DFT results

[r2SCAN+SOC] ZrAu5Sb (space group P4/mmm, tetragonal), at the lattice parameters of ZrPt5Sb: density of states within about 0.2 eV of the Fermi energy = 0.436 states/eV per atom
[RPA@r2SCAN] TiNbGaAl (space group Pmmm, orthorhombic): formation energy = -0.42 eV/atom
[hybrid DFT (HSE06)] YCu3Ga2 (space group Cmmm, orthorhombic): calculated Eg = 0.00 eV
[DFT (r2SCAN)] Sc2GaAlN4 (space group P4/mmm, tetragonal), -2.4% (001) biaxial strain: calculated Eg (direct) = 1.122 eV
[r2SCAN-L] Zr8Pt2AgAu (space group I4/mmm, tetragonal), -0.8% (100) biaxial strain: density of states within about 0.4 eV of the Fermi energy = 0.645 states/eV per atom
[DFT (r2SCAN)] Pd2CuIn (space group P4/mmm, tetragonal): density ρ = 10.65 g/cm3, mean nearest-neighbour distance = 2.747 Å, lattice parameter along the a axis = 4.056 Å, cell parameter along the c axis = 3.707 Å, average nearest-neighbor distance at the 12-coordinate Pd site = 2.787 Å
[hybrid DFT (HSE06)] Ga4AlPAs4 (space group R3m, rhombohedral), -2.25% (0001) biaxial strain (remark: without LO-TO splitting): highest optical phonon frequency at Γ = 447 cm^-1
[DFT (r2SCAN)] Mg2Cd3ZnSe6 (space group C222, orthorhombic): reciprocal of the direction-averaged inverse hole effective mass = 0.368 mₑ
[WC] Sr2CaMg6N6 (space group P-31m, trigonal) (remark: doubtful: it includes the strain energy of another functional's geometry): formation energy referenced to the P-3m1 phases of SrMg2N2 and CaMg2N2 = 7.787 meV atom⁻¹
[PET-OMAD-S (machine-learned potential)] SrCu2O2 (space group I41/amd), +0.5% biaxial strain in the (001) plane: cell volume per atom = 14.3 Å3/atom
[DFT (r2SCAN)] Ga2Al3N3P2 (space group R3m, rhombohedral): density of states within about 0.2 eV of the Fermi energy = 0.051 states/eV per atom
[PET-OMat-S (machine-learned potential)] ScIrGa2 (space group Cmcm, orthorhombic), pressure: 4.5 GPa (remark: without LO-TO splitting): highest optical phonon frequency at Γ = 237 cm^-1
[DFT-PBEsol] Cs2PbCl5Br (space group I4mm, tetragonal): electron effective mass m* = 0.40 mₑ
[DFT (r2SCAN)] ideal β-cristobalite GaPO4: calculated Eg = 5.24 eV; vs experiment: GaPO4 (P3121): band gap 7.1 eV
[AM05] InTaO4 (space group Cmmm, orthorhombic): cell volume per atom = 12.4 Å3/atom; vs experiment: InTaO4 (P2/c): volume 11.98 Å³/atom (diffraction)
[Stillinger-Weber (force field)] ZnCd4SSe4 (space group Imm2, orthorhombic), +3% shear, axes [100] and [010]: lowest Γ-point phonon frequency excluding acoustic modes (imaginary reported as negative) = 56.19 cm^-1